crystal & space group & case & theory & remark & calculated band-gap energy [eV] & experimental value \\
\hline
Fe4SSb4Se3 & P1, #1 & - & HSE06 & - & 1.22 & - \\
Bi2NaNbO6 & P2_1/c, #14 & (010) slab, 6.0 Å film & HSE06 & - & 3.99 & - \\
S4ScTa & P2/m, #10 & 2D sheet, 3 layers & HSE06+D3 & - & 0.76 & - \\
Al2MoRu3 & Cmmm, #65 & - & rev-vdW-DF2 & - & 0.00 & - \\
Cr2Ga & I4/mmm, #139 & - & PBEsol+DMFT & - & 0.00 & - \\
Pd4Sn & Fdd2 & (100) surface, 7.2 Å film & HISS & - & 0.00 & - \\
Al2CoCuNi & P3m1, #156 & (11-20) slab, 7.8 Å film & r2SCAN+rVV10 & - & 0.00 & - \\
Ni4Rh5 & I4/mmm, #139 & (101) slab, 13.2 Å film & r2SCAN+rVV10 & - & 0.00 & - \\
Pb2SnSeTe2 & P3m1 & (11-20) surface, 6.7 Å film & r2SCAN & - & 0.74 & - \\
CoY2Zn & P4/mmm, #123 & (110) slab, 9.6 Å film & HSE06 & - & 0.00 & - \\
Al6Co2Ni3Pt & P2/m, #10 & (100) slab, 18.3 Å film & r2SCAN+rVV10 & - & 0.00 & - \\
Ca5Mg4Y & P4/mmm, #123 & (110) slab, 8.2 Å film & LDA & - & 0.00 & - \\
GaLiPtZr & F-43m, #216 & (110) slab, 6.7 Å film & PBEsol & - & 0.00 & - \\
Cu2HfSi2 & I4/mmm, #139 & (100) slab, 3.7 Å film & HSE06 & - & 0.00 & - \\
NbO5Ta & Cm, #8 & - & RS-DDH & - & 5.14 & - \\
4H-CSi & - & - & HSE06 & - & 3.22 & band gap = 3.26 eV (4H polytype) \\
PtSSi & Pca2_1, #29 & (100) slab, 11.5 Å film & EV93 & doubtful & 0.28 & - \\
CsLi2Sb & Pmmn & (100) surface, 19.1 Å film & HSE06 & - & 1.53 & - \\
Mg3Hf3Zr & P63/m & (0001) surface, 12.3 Å film & HSE06 & - & 0.00 & - \\
Co2Si2Y & I4/mmm, #139 & (100) slab, 5.7 Å film & HISS & - & 0.00 & - \\
GeNiOsSi3Y2 & Pm, #6 & - & HSEsol & - & 0.00 & - \\
Rh3Ru4 & P6_3/m, #176 & (0001) slab, 4.3 Å film & HSE06 & - & 0.00 & - \\
CrRu2 & C2/m & (100) surface, 4.6 Å film & r2SCAN & - & 0.00 & - \\
SSe3Sn2 & Cm, #8 & 2D sheet, 2 layers & HSE06+D3 & - & 1.53 & - \\